Simulation summary

Within r2SCAN, the (112) surface of FeRhIrGe (space group I-4m2) is found to have an E_surf of 1.51 J m⁻². SrCaCoAlO5 (space group P2_12_12_1) was studied in HSE06, where its calculated band gap equals 2.65 eV. Within r2SCAN, a C interstitial defect in CaNi4Sb2 (space group I4/mcm) is found to have a C binding energy (one added atom) of -2.22 eV, a change in cell volume induced by one extra carbon atom of 11.5 Å³ and a C-induced change in net cell magnetic moment (one atom added) of 0.00 Bohr magnetons. Li2ZrTeO6 (space group R3) was studied in HSE06, where its calculated minimum direct energy gap equals 5.21 eV and its calculated SOC-corrected band gap equals 4.87 eV. In the lab, Li2ZrTeO6 (R3) shows a band gap of 4.06 eV. Within r2SCAN, Na2BN (space group Imm2) is found to have a calculated density of 1.61 g/cm³ and an E_coh per atom of 3.63 eV/atom. MgRuSi (space group P4/nmm) was studied in LDA, where its calculated band gap equals 0.00 eV. Within r2SCAN, Lu15TaW7TcO48 (space group P1) is found to have an E_compound − E_competing phases of 18 meV atom⁻¹. Within HSE06+D3, barium hexafluorophosphate (space group P-4m2) is found to have a net spin moment of 0.00 μB/atom. ordered Mg0.75Cd0.25Te (space group P-43m) was studied in HSE06, where its calculated band gap equals 2.75 eV. In experiments on Mg0.75Cd0.25Te (alloy, F-43m), the band gap is 2.8 eV (film). Within r2SCAN, Ag3Al5S9 (space group P1) is found to have a calculated density of 3.39 g/cm³, an E_compound − E_competing phases of 53 meV atom⁻¹ and an E_coh per atom of 4.08 eV/atom. Within r²SCAN+rVV10, SnHPO3 (space group Cc) is found to have a calculated density of 3.94 g/cm³, an E_compound − E_competing phases of 6 meV atom⁻¹ and an E_coh per atom of 4.65 eV/atom. NaSr2NiCl3 (space group P4/mmm) was studied in r²SCAN+rVV10, where its V/N equals 27.9 Å³/atom. Within r2SCAN, CdZn4Se5 (space group I-4) is found to have an E_form of -0.83 eV/atom. Within r2SCAN, the (110) surface of Pd4Sb (space group C2/m) is found to have an E_surf of 1.22 J m⁻². Within r²SCAN+rVV10, Ca2CdZnAs2S (space group R3m) is found to have a compression modulus of 61 GPa. Within r2SCAN, the (10-2) surface of Ti6Ru6OsAl (space group C2/m) is found to have an E_surf of 2.86 J m⁻². Within r²SCAN+rVV10, Pb2Sb3O9Br (space group P-3) is found to have a V/N of 16.7 Å³/atom. Within r2SCAN, OsSi2 (space group Cmce) is found to have an E_form of -0.48 eV/atom. In experiments on it, the formation enthalpy is -24.6 kcal/mol (298 K). Li4Ag19GaBr24 (space group P3m1) was studied in r²SCAN+D4, where its E_form equals -0.60 eV/atom. ScTi2Mo2Ru2 (space group R-3m) was studied in r2SCAN, where its compression modulus equals 198 GPa. The (100) surface of YZn (space group Cmcm) was studied in r2SCAN, where its E_surf equals 1.13 J m⁻². Within HSE06, MnHfO4(AsO4) (space group P2_1/m) is found to have a calculated minimum direct energy gap of 2.94 eV. Within HSE06, yttrium hafnate pyrochlore is found to have an E_form of -3.67 eV/atom. Within r²SCAN+rVV10, ordered Rb0.5Na0.5SrIr3Si3 (space group P4mm) is found to have a net spin moment of 0.00 μB/atom. ZnWN2 (space group P6_3mc) was studied in r²SCANh, where its E_form equals -0.43 eV/atom. The (110) surface of CaCu2Sn (space group Fm-3m) was studied in r2SCAN, where its E_surf equals 0.78 J m⁻². The (10-14) surface of AcO (space group R-3m) was studied in r²SCAN+rVV10, where its E_surf equals 0.68 J m⁻². Within HSE06, Sc2Ti2N5H (space group C2) is found to have an E_form of -1.53 eV/atom. Within HSE06, ordered NaMg0.75Zn0.25H3 (space group P-1) is found to have a calculated band gap of 3.14 eV. Rh5AgSn2 (space group P4/mmm) was studied in r2SCAN, where its E_form equals -0.21 eV/atom. Within r²SCAN+rVV10, the (112) surface of ordered Mg0.5Cd0.5Te (space group P-4m2) is found to have an ionization potential of 5.84 eV. Within r2SCAN, Ba8Bi2O11 (space group P-1) is found to have a net spin moment of 0.00 μB/atom.